DFT results

[r2SCAN] antifluorite Na2Se (Fm-3m), no spin: V/N = 26.0 Å³ per atom; vs lab value: Na2Se (Fm-3m): volume = 26.31 Å³/atom (diffraction)
[r2SCAN] rhombohedral HoZrN2 (R-3m, No. 166): V/N = 13.0 Å³ per atom
[r²SCAN+rVV10] monoclinic Rb7O2F3 (C2/m, No. 12), non-spin-polarized: V/N = 24.8 Å³ per atom
[r2SCAN] hexagonal ScTaVB6 (P6mm, No. 183): V/N = 8.9 Å³ per atom
[r²SCAN+rVV10] triclinic InReO4F2 (P-1, No. 2): V/N = 15.0 Å³ per atom
[r2SCAN] orthorhombic CaRhIn2 (Cmcm, No. 63): V/N = 22.2 Å³ per atom
[r2SCAN] LaZnSb2 (P4/nmm): V/N = 26.6 Å³ per atom
[r2SCAN] monoclinic YMgPt4B4 (C2, No. 5): V/N = 14.0 Å³ per atom
[r2SCAN] tetragonal Lu2CI (I41/amd, No. 141): V/N = 21.6 Å³ per atom
[r²SCAN+U] monoclinic MgV2F6 (P21, No. 4): V/N = 11.9 Å³ per atom
[r²SCAN+U+rVV10] trigonal Mg2VCl6 (P-31m, No. 162): V/N = 21.9 Å³ per atom
[r²SCAN+rVV10] trigonal PdCl3 (P3112, No. 151): V/N = 22.1 Å³ per atom
[PBE] K2Cu3InS4 (C222): V/N = 21.4 Å³ per atom
[r²SCAN+U+rVV10] rhombohedral MnTeBr6 (R3, No. 146): V/N = 30.9 Å³ per atom
[r²SCAN+U] monoclinic CsMn3O6 (Cm, No. 8): V/N = 15.7 Å³ per atom
[r2SCAN] monoclinic Rb3AlO3 (C2/m, No. 12): V/N = 19.4 Å³ per atom